First-principles data

* RuCuAl4 in I422: DFT-PBEsol volume 15.0 Å³/atom
* Sn3In in Pm-3m, neutral In vacancy, 32-atom cell, In-rich: PET-OMAD-S (machine-learned potential) defect formation energy 0.46 eV
* baddeleyite titanium(IV) oxide, (001) slab, d_slab = 10.0 Å: DFT-PBE surface energy 0.53 J/m2; vs observed: TiO2 (rutile, P42/mnm): mean surface energy = 2.2 J/m² (surface enthalpy)
* rhombohedral InGaNAs in R3m, No. 160, (11-20) slab, d_slab = 7.4 Å: DFT-PBE surface energy -0.10 J/m2
* CdZn4S4Te in R3m: MACE-MPA-0 (machine-learned potential) volume 23.2 Å³/atom
* orthorhombic PdNiGeSi in Pmc21, No. 26: DFT-PBEsol lowest optical phonon at the zone centre (negative if imaginary) 108.9 cm⁻¹
* wurtzite boron monoarsenide in P63mc, No. 186, tin dopant on an arsenic site, -2% biaxial strain in the (0001) plane, 1/18 doping: DFT (LDA) (remark: doubtful: it includes the strain energy of another functional's geometry) substitution energy 2.23 eV
* monoclinic Bi4Se3SI4 in Pm, No. 6: PET-MAD-S 1.6 (machine-learned potential) volume 34.4 Å³/atom
* hcp metallic silver in P63/mmc, No. 194: DFT-PBEsol lattice constant a 2.864 Å, lattice constant c 4.702 Å; vs observed: a = 2.93, c = 4.79 Å (diffraction)
* wurtzite ZnTe in P63mc, (10-10) surface, 15.1 Å film: PBE0@PBE electron affinity 3.11 eV; vs observed: ZnTe (zincblende, F-43m): electron affinity = 3.53 eV
* rhombohedral Bi in R-3m, Pb substituting for Bi, 12.5% Pb: DFT-PBEsol density of states within about 0.4 eV of the Fermi level 0.455 states/eV per atom
* Mo3S4SeTe in Cm, sheet, 3 layers: DFT-PBEsol theoretical band gap 0.46 eV
* orthorhombic InGaAlAs3 in Imm2, No. 44, (010) slab, d_slab = 10.4 Å: DFT (LDA) theoretical band gap 0.80 eV
* NaSnN in P63mc, (11-20) surface, 5.0 Å film: DFT-PBEsol mean distance to the nearest neighbour 2.139 Å, distance between the film's outermost nuclei 4.979 Å, shortest distance between two atoms 2.006 Å
* AlPSe4 in C2, neutral Se-on-P antisite, 36-atom cell, from the pure elements: PET-OMat-S (machine-learned potential) (remark: doubtful: it includes the strain energy of another functional's geometry) defect formation energy 2.05 eV
* trigonal HfMoCN in P3m1, No. 156, (11-20) slab, d_slab = 8.9 Å: DFT-r2SCAN surface energy 2.78 J/m2